Simulation summary

evGW0@r2SCAN predicts that ordered Cs0.5Rb0.5Br0.75I0.25 in Cmmm has a calculated band gap Eg of 6.6 eV.
When unstrained AgInS2 (chalcopyrite, I-42d) is measured, the band gap is 1.9 eV (direct, at unspecified low temperature, electroreflectance). HSE06 gives chalcopyrite AgInS2 in I-42d (+1.5% shear strain between [100] and [001]) a calculated band gap Eg of 1.5 eV.
rVV10 predicts that NiPtTe4 in C2/m has a calculated band gap Eg of 0.0 eV.
HSE06 predicts that VAg2PO6 in C2/m has a calculated band gap Eg of 3.3 eV.
r²SCAN gives PtTiZr in I4mm a calculated band gap Eg of 0.0 eV.
r²SCAN gives InAg2BS4 in I-4 a calculated band gap Eg of 1.5 eV.
HSE06 gives WDyO4 in Cmmm (remark: doubtful: the cells may be in different spin or electronic states, so their differences needn't come from the stated change) a calculated band gap Eg of 1.8 eV.
HSEsol predicts that CuNiSb2 in P-3m1 (-2% isotropic strain within the (11-20) plane) has a calculated band gap Eg of 0.0 eV.
HSE06 gives Ge5SnS5Te in P3m1 a calculated band gap Eg of 0.4 eV.
DD-RSH-CAM predicts that Rb2MgH4 in I4/mmm (on the lattice of Cs2MgH4) has a calculated band gap Eg of 5.5 eV.
PBEsol predicts that Sc2InN3 in P-3m1 (at 2 GPa) has a calculated band gap Eg of 1.0 eV.
HSE06 predicts that ordered Hg0.2Zn0.8S0.4Te0.6 in R3m has a calculated band gap Eg of 0.3 eV.
CAM-B3LYP predicts that B2PSb in R3m has a calculated band gap Eg of 4.1 eV.
HSE06 gives CdMg3TeSSe2 in Amm2 a calculated band gap Eg of 2.1 eV.
DD-r2SCANH predicts that Ba2HFCl2 in P-4m2 has a calculated band gap Eg of 6.5 eV.
In the lab, ZrO2 (tetragonal, P42/nmc) at ambient pressure shows a band gap of 5.8 eV. PBEsol gives t-ZrO2 (external pressure of 10 GPa) a calculated band gap Eg of 3.9 eV.
HSE06 gives In3HfN4 in Pm-3m (+1.6% isotropic strain within the (110) plane) a calculated band gap Eg of 0.0 eV.
PBEsol gives TiIn2CaO6 in R3 a calculated band gap Eg of 2.7 eV.
HSE06 predicts that NiPt2CoSi2 in R3m (biaxially strained by +1.5% in the (0001) plane, cell otherwise fixed) has a calculated band gap Eg of 0.0 eV.
PBEsol predicts that ordered In0.4Ga0.6As0.4Sb0.6 in R3m (-0.5% isotropic strain within the (10-10) plane) has a calculated band gap Eg of 0.0 eV.
As measured, Ag2GeS3 (Cmc21) has a band gap of 1.98 eV (optical absorption edge). GW (G0W0 from r2SCAN) gives Ag2GeS3 in Cmc21 a calculated band gap Eg of 1.5 eV.
HSEsol+SOC gives ZrF4 in Fddd (at the lattice parameters of PtF4) a calculated band gap Eg of 7.7 eV.
rev-vdW-DF2 gives BiZnSrNa in F-43m (at the lattice parameters of NaSrHgBi) a calculated band gap Eg of 0.3 eV.
HSE06 predicts that La4GaPS2 in P2/m has a calculated band gap Eg of 0.0 eV.